DFT results

According to DFT-HSE06, Li<sub>3</sub>BiF<sub>6</sub> (Fm-3m, No. 225) has a computed least direct gap of 5.73 eV, a density of 5.70 g/cm³ and an energy above competing phases of 247 meV/atom.
At the r2SCAN+rVV10 level, LiBiS2 (I41/amd) shows a computed least direct gap of 1.01 eV.
At the r2SCAN+rVV10 level, RbFeSe<sub>2</sub> (P4<sub>2</sub>/mmc, No. 131) shows a formation energy of -0.8 eV/atom.
According to DFT-r2SCAN, CaPdAu<sub>2</sub> (P4/mmm, No. 123) has a density of 12.17 g/cm³, an energy above competing phases of 43 meV/atom, a cohesive energy of 3.87 eV/atom and a states at Fermi level of 0.23 per eV per atom.
At the DFT-r2SCAN level, B2 TiRu shows a density of 8.58 g/cm³, a cohesive energy of 6.33 eV/atom and a states at Fermi level of 0.226 per eV per atom.
According to DFT-r2SCAN, SrLaSe<sub>2</sub> (P4/nmm, No. 129) has a net magnetic moment of 0.0 μB/atom.
At the the Bethe-Salpeter equation (on r2SCAN's bands) level, brucite-type Zn(OH)<sub>2</sub> shows a binding energy of the lowest singlet exciton by the Bethe-Salpeter equation of 0.521 eV, a height of the first bright exciton above the lowest singlet of 419 meV and a height of the lowest singlet exciton above the lowest triplet of 62.4 meV.
At the DFT-r2SCAN level, LiCu2S2 (I4/mmm) shows a volume of 17 Å³/atom.
At the DFT-r2SCAN level, NaTe (P6<sub>3</sub>/mmc, No. 194) shows a volume of 32 Å³/atom.
According to DFT-PBEsol, NaSn<sub>2</sub>As<sub>3</sub> (Cmc2<sub>1</sub>, No. 36) has a net magnetic moment of 0.0 μB/atom.
At the DFT-r2SCAN level, LuSeF (P4/nmm, No. 129) shows a net magnetic moment of 0.0 μB/atom.
At the r2SCAN with independent particles and r2SCAN's gap, where absorption reaches 1 per μm level, Na<sub>2</sub>NiSe<sub>2</sub> (Cmc2<sub>1</sub>, No. 36) (gap: own, wavelength: 589, thickness: 500) (remark: by direct transitions alone, 0.42 eV above the indirect gap) shows a photon energy at which absorption reaches 1 per μm of 1.11 eV.
At the DFT-PBEsol level, K4Cu3Sn20 (R3) shows a net magnetic moment of 0.0 μB/atom.
According to DFT-HSE06, Li<sub>3</sub>Lu(BO<sub>3</sub>)<sub>2</sub> (P-3, No. 147) has a computed least direct gap of 6.97 eV and a density of 4.30 g/cm³.
According to r2SCAN+rVV10, HgAl2S4 (I-4) has a computed band gap of 2.5 eV.
According to r2SCAN+rVV10, from the Fermi surface, LaAgSb<sub>2</sub> (P4/nmm, No. 129) has a mean plasma frequency of 4.37 eV. In the lab, LaAgSb2 (P4/nmm) shows a plasma energy of 5.01 eV (single crystal, in the basal plane, 295 K, reflectivity).
According to DD-r2SCANH with spin-orbit coupling, CsHgCl<sub>3</sub> (P4/mbm, No. 127) has a computed band gap of 2.2 eV.
According to r2SCAN+rVV10, SnPO<sub>3</sub>F (P-3, No. 147) has a formation energy of -2.2 eV/atom.
At the DFT-r2SCAN level, SrCdBi<sub>2</sub> (I4/mmm, No. 139) shows a density of 8.07 g/cm³, an energy above competing phases of -4 meV/atom, a cohesive energy of 2.44 eV/atom and a states at Fermi level of 0.21 per eV per atom. Experimentally, SrCdBi2 (I4/mmm) has a density of 8.35 g/cm³ (SrZnBi2 type, single crystal, X-ray density, X-ray diffraction).
According to DFT-r2SCAN, LiAlS<sub>2</sub> (R-3m, No. 166) has a depth of absorption at 30.4 nm by TDDFT of 343.9 nm, a depth of absorption at 58.4 nm by TDDFT of 18.0 nm, a reflectance at 30.4 nm by TDDFT of 0.26 %, a reflectance at 58.4 nm by TDDFT of 13.0 % and a depth of absorption at 30.4 nm over that at 58.4 nm of 19.1.
At the DFT-r2SCAN level, Mg<sub>2</sub>CoH<sub>6</sub> (Fm-3m, No. 225) shows a volume of 7 Å³/atom.
At the r2SCAN+D4 level, WO<sub>2</sub>Br<sub>2</sub> (Cc, No. 9) shows a formation energy of -1.6 eV/atom. When WO2Br2 (phase not stated) is measured, the formation enthalpy is -710.4 kJ/mol, or -1.473 eV/atom (single crystal).
According to DFT-r2SCAN, MgPdAl (Pnma, No. 62) has a density of 5.23 g/cm³, an energy above competing phases of 24 meV/atom, a cohesive energy of 3.78 eV/atom and a states at Fermi level of 0.33 per eV per atom.
According to r2SCAN+rVV10, BaBi<sub>3</sub> (Pm-3m, No. 221) has a share of sunlight that a flat surface absorbs of 25 %, a plasmonic quality −ε1/ε2 at 532 nm of 1.09, a reflectance at 532 nm of 71 %, a transmittance of daylight through a film 10 nm thick of 28 % and a contrast of the reflectance between polarisations at 532 nm of 0 points.
According to r2SCAN+rVV10, CsGaI<sub>4</sub> (I4<sub>1</sub>/a, No. 88) has a volume of 47 Å³/atom.
At the the Bethe-Salpeter equation (on r2SCAN's bands, from G0W0's gap) level, CaSiN<sub>2</sub> (I-42d, No. 122) (gap: G0W0) shows a computed photon energy of the first bright exciton (counted from G0W0's gap) of 5.80 eV.
According to DFT-r2SCAN, RbMg<sub>2</sub>As<sub>2</sub>H (P3m1, No. 156) has a volume of 25 Å³/atom.
According to DFT (LDA), TcRu<sub>2</sub>RhB<sub>6</sub> (P3m1, No. 156) has a depth of absorption at 30.4 nm by TDDFT of 20.5 nm, a depth of absorption at 58.4 nm by TDDFT of 5.2 nm, a reflectance at 30.4 nm by TDDFT of 1.14 % and a reflectance at 58.4 nm by TDDFT of 35.5 %.
At the DFT-r2SCAN level, Fe<sub>2</sub>N (Pnnm, No. 58) shows a largest atomic moment of 2.60 μB, a magnetisation of 0.00 T, a size of the spin polarisation at Fermi level of 0.0 % and a lead of parallel spins over the best other order of -27.1 meV per magnetic atom. As measured, Fe2N (Pbcn) has an ordered moment of 0.06 μB (for Fe, average moment per Fe). As measured, Fe2N (ζ, Pbcn) has a saturation moment per atom of 0.033 μB.
At the DFT-r2SCAN level, BaNiP (P63/mmc) shows a net magnetic moment of 0.0 μB/atom.
At the DFT-r2SCAN level, BaGeP2S6 (P21) shows a volume of 25 Å³/atom.
According to DFT-r2SCAN, Li<sub>2</sub>CuTaSe<sub>4</sub> (P-42m, No. 111) (temperature: 600, doping: 20) has a computed band gap with spin-orbit coupling, negative for an overlap of 2.12 eV.